TiSn₃S₄Se₄ (Cm), under uniaxial strain of -1.5% in the [100] direction
functional: r2SCAN
longest Ti–X distance (X = first-shell neighbor): 2.670 Å
average lateral strain: 0.411 %

AlB₃As₄ (P-43m)
functional: PBEsol
volume per atom: 15.8 Å³/atom

rock-salt BaO (Fm-3m)
functional: PBEsol
bulk modulus K: 78 GPa
lab value: bulk modulus 66.2 GPa (6-coordinated)

cubic PbTiO₃, at a pressure of 10 GPa
functional: PBE
remark: doubtful: the step to a band edge, which was taken from another method's bands, may not hold here
calculated electronic band gap: 1.53 eV

La₂YMn₂O₇ (Cmcm)
functional: PBE+U
ΔH_f: -3.12 eV per atom

TiTa₂W₂Cr (C2/m)
functional: PBEsol
ΔH_f: -0.06 eV per atom

Mg₅Zn₂O₇ (R-3m), under uniaxial strain of +1.5% in the [11-20] direction
functional: PBEsol
energy difference ΔE with respect to the unstrained lattice: 1.637 meV per atom
uniaxial stress (+ tensile, − compressive): 3.879 GPa

AgZn (Fd-3m)
functional: LDA
volume per atom: 14.8 Å³/atom
lab value: AgZn (Pm-3m): volume 15.72 Å³/atom (diffraction)

ZrSSe (P3m1)
functional: rev-vdW-DF2
mass per unit volume: 4.709 g/cc
average distance from each atom to its closest neighbor: 2.608 Å
a-axis lattice constant: 3.709 Å
c-axis lattice parameter: 5.986 Å
average Zr-site bond length (6 nearest neighbors): 2.632 Å

ordered HfTa₀.₅Nb₀.₅C₂ (C2/m)
functional: r2SCAN
ΔH_f: -0.98 eV per atom

ordered ZnSe₀.₅Te₀.₅ (P3m1)
functional: PBEsol+U
remark: without LO-TO splitting
highest-frequency Γ mode without LO–TO splitting: 213 cm⁻¹

CsRbFCl (P4mm)
functional: PBE+D3(BJ)
average electronic part of the relative permittivity: 2.178
directionally averaged long-wavelength refractive index: 1.476
linear birefringence (e-ray index minus o-ray index): -0.005

Ir₂PtPdSi₄ (Pm), +1.6% (001) biaxial strain, out-of-plane dimension fixed
functional: optB86b-vdW
density of electronic states g(E) within roughly 0.2 eV on either side of the Fermi level: 0.171 states/eV per atom

Ni2GeO4 (Fd-3m), +1.5% biaxial strain in the (001) plane
functional: r2SCAN
mass per unit volume: 5.970 g/cc
average distance from each atom to its closest neighbor: 1.864 Å
shortest Ge nearest-neighbour distance: 1.793 Å
longest Ge–X distance (X = first-shell neighbor): 1.793 Å
perpendicular strain ε_⊥ along the (001) normal: -1.456 %

ordered AlTe₀.₂₅Se₀.₂₅S₀.₅ (P3m1)
functional: PET-OMAD-S+D3(BJ) (machine-learned potential)
modulus of rigidity (Hill average): 19.76 GPa
polycrystalline Young's modulus (Hill): 50.26 GPa
stiffness matrix element C11: 86.22 GPa
stiffness matrix element C12: 27.22 GPa
stiffness matrix element C13: 14.44 GPa
stiffness matrix element C33: 56.25 GPa

TiO2 (P3121), +1% uniaxial strain along [11-20], other dimensions held
functional: mBJ
electron effective mass: 1.38 m0
lab value: unstrained TiO2 (anatase, I41/amd): electron mass 1 m_e (single crystal)

HfZrTiN₃ (P3m1), (0001)-plane biaxial strain: -0.5%
functional: PBEsol
density of electronic states g(E) within roughly 0.2 eV on either side of the Fermi level: 0.337 states/eV per atom
energy difference ΔE with respect to the unstrained lattice: 0.830 meV per atom
average in-plane stress (tensile positive): -2.360 GPa

ordered Hf₀.₅Ti₀.₅VSi₂ (Pmmm)
functional: PET-MAD-S 1.6 (machine-learned potential)
volume per atom: 14.3 Å³/atom

TiSiO₄ (F-43m)
functional: MACE-MPA-0+D3(BJ) (machine-learned potential)
lowest zone-center optical phonon frequency (negative if imaginary): -76.34 cm⁻¹

ordered Tl₃Si₀.₅Ge₀.₅F₇ (Cmmm), (100)-plane biaxial strain: +2.4%
functional: HSE06@PBE
calculated electronic band gap: 4.66 eV

TaVN2 (Amm2), +0.8% biaxial strain in the (001) plane
functional: r2SCAN
volume per atom: 9.9 Å³/atom

HfNb₂CN₂ (P-3m1)
functional: LDA (VWN)
density of electronic states g(E) within roughly 0.2 eV on either side of the Fermi level: 0.365 states/eV per atom

Au₄In₃Sn (Pmm2), +3% (010) biaxial strain, out-of-plane dimension fixed
functional: revTPSS
remark: doubtful: the k-mesh, or the interpolation on it, may be too coarse
density of electronic states g(E) within roughly 0.2 eV on either side of the Fermi level: 0.330 states/eV per atom

ZnGeAs2 (P-4m2)
functional: rSCAN
remark: doubtful: it includes the strain energy of another functional's geometry
ΔH_f: -0.20 eV per atom
lab value: ZnGeAs2 (I-42d): formation enthalpy -73.2 kJ/mol, or -0.19 eV/atom

Fe₂Co₂PtNi₃ (Pmm2), under uniaxial strain of -1.6% in the [100] direction
functional: PBE
longest Pt–X distance (X = first-shell neighbor): 2.626 Å
average lateral strain: 0.620 %

In₆P₃As₂Sb (P3m1), (0001)-plane biaxial strain: -1.5%
functional: PBEsol
volume per atom: 27.2 Å³/atom

rutile MgF₂, -3.6% (001) biaxial strain, out-of-plane dimension fixed
functional: PET-OMAD-S+D3(BJ) (machine-learned potential)
remark: without LO-TO splitting
highest-frequency Γ mode without LO–TO splitting: 581 cm⁻¹
lab value: unstrained MgF2 (P42/mnm): highest zone-centre phonon 515 cm⁻¹ (polarized Raman scattering at room temperature)

P₂Se₅ (Fdd2), (100)-plane biaxial strain: -1.2%
functional: PBEsol
calculated electronic band gap: 0.44 eV

Sn₃SeTe₂ (C2/m), ε = +1.6% along [010], all other strain components zero
functional: PBEsol
energy difference ΔE with respect to the unstrained lattice: 2.001 meV per atom
uniaxial stress (+ tensile, − compressive): 1.357 GPa

TiTa₂NbN₄ (P2/m)
functional: MACE-MPA-0 (machine-learned potential)
lowest zone-center optical phonon frequency (negative if imaginary): -115.1 cm⁻¹

GeSi₂O₆ (C222), under uniaxial strain of -0.8% in the [001] direction
functional: rigid-ion Morse (force field)
volume per atom: 14.9 Å³/atom

NbTa₅C₆ (P-3m1)
functional: revTPSS
calculated electronic band gap: 0.00 eV